Calculated properties

MnCoSi (space group I4mm) by DFT (PBEsol) → theoretical density 7.383 g/cm^3, avg. NN distance rNN 2.350 Å, a 2.633 Å, unit cell dimension c 9.211 Å, average Si-site bond length (14 nearest neighbors) 2.554 Å
cubic AtBaLiO6Sr (space group F-43m) by DFT (PBEsol) → theoretical density 6.570 g/cm^3, avg. NN distance rNN 2.176 Å, a 8.162 Å, average Li-site bond length (6 nearest neighbors) 2.096 Å
orthorhombic Ag2O (space group Pnma) by DFT (PBEsol) → theoretical density 9.282 g/cm^3, avg. NN distance rNN 2.285 Å, length of lattice vector b 3.001 Å, unit cell dimension c 7.926 Å, mean radius of the first coordination shell around the silver site 2.431 Å [experiment: Ag2O (cubic, Pn-3m): density = 7.22 g/cm³ (298 K)]
tetragonal MoNi2Rh (space group P4/mmm) by r2SCAN meta-GGA → theoretical density 10.49 g/cm^3, avg. NN distance rNN 2.602 Å, a 3.680 Å, unit cell dimension c 3.698 Å, average Mo-site bond length (12 nearest neighbors) 2.606 Å
triclinic HKP (space group P1) by HSE06 hybrid DFT → theoretical density 1.515 g/cm^3, avg. NN distance rNN 1.875 Å, unit cell dimension c 6.091 Å, mean radius of the first coordination shell around the potassium site 3.251 Å
trigonal ordered Ge0.2Sn0.8S1.4Se0.6 (space group P3m1) by r2SCAN+rVV10 → theoretical density 4.783 g/cm^3, avg. NN distance rNN 2.577 Å, a 3.666 Å, unit cell dimension c 30.09 Å, average Ge-site bond length (6 nearest neighbors) 2.537 Å
Ba3MnO4 (space group R-3c) by r2SCAN meta-GGA → theoretical density 5.839 g/cm^3, avg. NN distance rNN 2.272 Å, a 7.846 Å, unit cell dimension c 16.99 Å, average Mn-site bond length (3 nearest neighbors) 1.815 Å
Ti4Co3IrBi4 (space group P-43m) by HSE06 hybrid DFT → theoretical density 10.60 g/cm^3, avg. NN distance rNN 2.590 Å, a 6.025 Å, average Bi-site bond length (10 nearest neighbors) 2.852 Å
cubic CoPTe (space group P2_13) by r2SCAN meta-GGA → theoretical density 7.293 g/cm^3, avg. NN distance rNN 2.384 Å, a 5.829 Å, average Te-site bond length (4 nearest neighbors) 2.519 Å
tetragonal Cu8Ta (space group I4/mmm) by r2SCAN meta-GGA → theoretical density 10.25 g/cm^3, avg. NN distance rNN 2.475 Å, a 9.064 Å, unit cell dimension c 2.719 Å, average Cu-site bond length (10 nearest neighbors) 2.563 Å
hexagonal Ir3Mo2Ni3 (space group P-6m2) by r2SCAN meta-GGA → theoretical density 14.80 g/cm^3, avg. NN distance rNN 2.615 Å, a 5.382 Å, unit cell dimension c 4.227 Å, average Ir-site bond length (12 nearest neighbors) 2.661 Å
orthorhombic CuFO2 (space group C222_1) by r2SCAN+D3(BJ) → theoretical density 4.643 g/cm^3, avg. NN distance rNN 1.598 Å, length of lattice vector b 6.283 Å, unit cell dimension c 4.582 Å, average Cu-site bond length (4 nearest neighbors) 1.884 Å
Sn6H16O4P2 (space group P-1) by rVV10 → theoretical density 3.377 g/cm^3, avg. NN distance rNN 1.580 Å, a 5.191 Å, length of lattice vector b 7.458 Å, unit cell dimension c 11.52 Å, average Sn-site bond length (2 nearest neighbors) 1.732 Å
cubic O3ScSr (space group Pm-3m) by r2SCAN meta-GGA → theoretical density 4.354 g/cm^3, avg. NN distance rNN 2.219 Å, a 4.099 Å, average Sc-site bond length (6 nearest neighbors) 2.050 Å
tetragonal AgK5O2Pt (space group P4/mmm) by r2SCAN meta-GGA → theoretical density 3.380 g/cm^3, avg. NN distance rNN 2.570 Å, a 5.323 Å, unit cell dimension c 9.197 Å, average Ag-site bond length (12 nearest neighbors) 3.781 Å
tetragonal S2Ti (space group P4_2/nmc) by rVV10 → theoretical density 2.531 g/cm^3, avg. NN distance rNN 2.291 Å, a 3.668 Å, unit cell dimension c 10.93 Å, average Ti-site bond length (4 nearest neighbors) 2.291 Å [experiment: S2Ti (CdI2 type, P-3m1): density = 3.242 g/cm³ (single crystal, measured density)]
cubic perovskite BaO3Ru by r2SCAN meta-GGA → theoretical density 7.301 g/cm^3, avg. NN distance rNN 2.178 Å, a 4.024 Å, average Ru-site bond length (6 nearest neighbors) 2.012 Å [experiment: a = 4.006 Å (powder X-ray diffraction)]
hexagonal SSe5Sn6 (space group P-62m) by r2SCAN meta-GGA → theoretical density 5.783 g/cm^3, avg. NN distance rNN 2.989 Å, a 7.125 Å, unit cell dimension c 7.441 Å, average Sn-site bond length (6 nearest neighbors) 3.017 Å
orthorhombic HNiTe2 (space group Pmn2_1) by r2SCAN+rVV10 → theoretical density 6.289 g/cm^3, avg. NN distance rNN 2.110 Å, a 3.780 Å, unit cell dimension c 5.411 Å, mean radius of the first coordination shell around the tellurium site 2.444 Å
tetragonal AlCr6Si (space group P4/mmm) by r2SCAN meta-GGA (remark: doubtful) → theoretical density 5.982 g/cm^3, avg. NN distance rNN 2.539 Å, a 4.128 Å, unit cell dimension c 5.978 Å, average Cr-site bond length (12 nearest neighbors) 2.672 Å
Ta3CaN (space group Cmcm) by r2SCAN meta-GGA → theoretical density 11.61 g/cm^3, avg. NN distance rNN 2.298 Å, a 2.967 Å, length of lattice vector b 12.01 Å, unit cell dimension c 9.588 Å, average Ca-site bond length (8 nearest neighbors) 3.040 Å
cubic SnTe2 (space group Pa-3) by r2SCAN meta-GGA → theoretical density 5.659 g/cm^3, avg. NN distance rNN 2.921 Å, a 7.599 Å, average Sn-site bond length (6 nearest neighbors) 3.205 Å
cubic Ba2FeO6Pt (space group Fm-3m), under biaxial strain of -0.8% in the (110) plane by r2SCAN meta-GGA → theoretical density 7.993 g/cm^3, avg. NN distance rNN 2.165 Å, minimum distance from O to its nearest neighbors 1.994 Å, largest O–ligand distance in the first coordination shell 2.016 Å, out-of-plane strain normal to (110) 0.606 %
orthorhombic CGe3Si2Zr2 (space group Cmm2) by r2SCAN meta-GGA → theoretical density 5.199 g/cm^3, avg. NN distance rNN 2.217 Å, a 5.472 Å, length of lattice vector b 8.459 Å, unit cell dimension c 6.467 Å, average Zr-site bond length (4 nearest neighbors) 2.656 Å